## Sc2SeTe2 [No. 166], nanosheet, 1L
PBE+D3(BJ) results
E_f: -1.26 eV per atom

## ThPt2Si2 [No. 129]
r²SCAN+SOC results
remark: doubtful: it includes the strain energy of another functional's geometry
E_f: -1.18 eV per atom

## Ni3O4 [Fd-3m]
r2SCAN results
remark: doubtful: it includes the strain energy of another functional's geometry
E_f: -1.01 eV per atom

## InGaAl2P3N [No. 6]
LDA results
remark: doubtful: it includes the strain energy of another functional's geometry
E_f: -0.48 eV per atom

## epsilon-Ag3Sn
PBE+D3(BJ) results
remark: doubtful: it includes the strain energy of another functional's geometry
E_f: -0.04 eV per atom
lab value: formation enthalpy = -18.8 kJ/mol, or -0.0486 eV per atom (extrapolated from measurements at 327 to 427 K, at 298 K, by electromotive force measurements)

## ordered Sn0.25Si0.75C [No. 8]
PBE results
remark: doubtful: it includes the strain energy of another functional's geometry
E_f: 0.73 eV per atom

## ordered Sc0.75In0.25N [No. 166]
PBE results
E_f: -1.34 eV per atom

## NbSe2 [No. 194], nanosheet, 1L
LDA results
remark: doubtful: it includes the strain energy of another functional's geometry
E_f: -0.82 eV per atom

## YSc4N5 [No. 139]
PBEsol results
E_f: -2.01 eV per atom

## MoNbO4 [P-421m]
r2SCAN results
remark: doubtful: it includes the strain energy of another functional's geometry
E_f: -2.46 eV per atom

## wurtzite CdS [No. 186]
PBE results
remark: doubtful: it includes the strain energy of another functional's geometry
E_f: -0.62 eV per atom
lab value: formation enthalpy = -162 kJ/mol (α (hexagonal), 298 K)

## Sc4AlInN6 [No. 65]
PET-OMAD-S (machine-learned potential) results
E_f: -1.51 eV per atom

## FeMoGe2 [P21]
PBE results
E_f: -0.07 eV per atom

## Mo3WO8 [P-6m2]
revPBE results
remark: doubtful: it includes the strain energy of another functional's geometry
E_f: -1.86 eV per atom

## BC2N [No. 17]
MACE-MPA-0 (machine-learned potential) results
E_f: -0.20 eV per atom

## Ba2CaTa3O9 [No. 164]
SevenNet-l3i5 (machine-learned potential) results
E_f: -2.83 eV per atom

## Al4In2Te3Se3, nanosheet
r²SCAN+D4 results
remark: doubtful: it includes the strain energy of another functional's geometry
E_f: -0.55 eV per atom

## Ti3NbN4 [I4/mmm]
PET-OMat-S (machine-learned potential) results
E_f: -1.56 eV per atom

## CuSn4 [Ccce]
PBEsol results
E_f: -0.03 eV per atom

## Li2TiGeO5 [No. 129]
PBE results
remark: doubtful: it includes the strain energy of another functional's geometry
E_f: -2.30 eV per atom

## GeSb2Se4 [No. 160]
rev-vdW-DF2 results
E_f: -0.25 eV per atom

## ThRu2Ge2 [No. 139]
PET-OMat-S (machine-learned potential) results
E_f: -0.67 eV per atom

## ordered Ba0.75Sr0.25 [No. 225]
PET-MAD-S 1.6 (machine-learned potential) results
E_f: 0.00 eV per atom

## beta-SiC
SevenNet-l3i5 (machine-learned potential) results
E_f: -0.27 eV per atom
lab value: formation enthalpy = -65.3 kJ/mol, or -0.338 eV/atom (cubic, beta, 298.15 K)

## Sn5Sb [No. 8]
rev-vdW-DF2 results
remark: doubtful: it includes the strain energy of another functional's geometry
E_f: 0.05 eV per atom

## Ga3AsSb2 [No. 44]
LDA results
E_f: -0.19 eV per atom

## Ba5Al9 [No. 166]
PBE results
E_f: -0.23 eV per atom

## ordered Cd0.5Hg0.5Te [No. 160]
PBEsol results
remark: doubtful: it includes the strain energy of another functional's geometry
E_f: -0.27 eV per atom

## ordered Sn0.5Ge0.5Se [No. 26], nanosheet, 1L
PET-OMat-S (machine-learned potential) results
remark: doubtful: it includes the strain energy of another functional's geometry
E_f: -0.30 eV per atom

## Ag2Co2AlGaO6 [No. 25]
r2SCAN results
remark: not the ground state; doubtful: it includes the strain energy of another functional's geometry
E_f: -1.38 eV per atom

## ordered Zr2In0.5Ga0.5 [No. 187]
PBEsol results
remark: doubtful: it includes the strain energy of another functional's geometry
E_f: -0.37 eV per atom

## K3RbPd6Te8 [C2]
WC results
remark: doubtful: it includes the strain energy of another functional's geometry
E_f: -0.57 eV per atom